r²SCANh predicts that monoclinic In$_4$Se$_5$S (space group Cm) (+2.4% [010] uniaxial strain, lateral dimensions fixed) has a calculated E$_g$^dir of 1.438 eV.

mBJ gives tetragonal Be$_2$STe (space group I$\bar{4}$2d) (+3.6% biaxial strain parallel to (001), zero out-of-plane strain) a calculated E$_g$^dir of 2.931 eV.

PBEsol gives rhombohedral AlInSe$_3$ (space group R32) (remark: doubtful: the gap is so narrow that the bands may be crossed or inverted) a calculated E$_g$^dir of 0.333 eV.

HSE06 predicts that chalcopyrite ZnSiN$_2$ (at 15 GPa) has a calculated E$_g$^dir of 4.763 eV.

HSE06 gives K2AcLuSe4 (space group P2/m) a calculated E$_g$^dir of 3.006 eV.

HSE06 gives trigonal IrLiS$_2$ (space group P$\bar{3}$m1) a calculated E$_g$^dir of 2.386 eV.

WC predicts that tetragonal GaCo$_2$LiSe$_4$ (space group I$\bar{4}$2m) has a calculated E$_g$^dir of 0.467 eV.

HSE06 predicts that PbGeSi2O8 (space group Immm) has a calculated E$_g$^dir of 3.552 eV and a harmonic average of the effective mass of holes over crystal directions of 1.421 m_e.

LDA predicts that tetragonal SnZnCdSe$_4$ (space group I$\bar{4}$) (ε$_{biax}$ = +2% in the (001) plane) has a calculated E$_g$^dir of 0.684 eV.

HSE06 predicts that monoclinic ScYO$_4$ (space group Cm) has a calculated E$_g$^dir of 5.636 eV.

rev-vdW-DF2 predicts that CdI2-type HfSe$_2$ ([1$\bar{1}$00], [11$\bar{2}$0] shear strain component = +3.6%) has a calculated E$_g$^dir of 1.209 eV. Measurements on unstrained HfSe2 (1T, P-3m1) find a smallest direct gap of 2.02 eV (reflectivity).

HSE06 gives In$_{2}$GaAlN$_{4}$ (space group No. 156) a calculated E$_g$^dir of 1.524 eV.

LDA predicts that tetragonal NaK$_5$O$_2$Po (space group P4/mmm) has a calculated E$_g$^dir of 0.737 eV.

r2SCAN predicts that rhombohedral Zn$_5$Se$_4$Te (space group R3m) has a calculated E$_g$^dir of 0.983 eV.

revM11 predicts that hexagonal LiICl$_2$ (space group P6$_3$/mmc) has a calculated E$_g$^dir of 7.171 eV.

DD-RSH-CAM predicts that cubic BaSr$_3$S$_4$ (space group Pm$\bar{3}$m) has a calculated E$_g$^dir of 4.089 eV.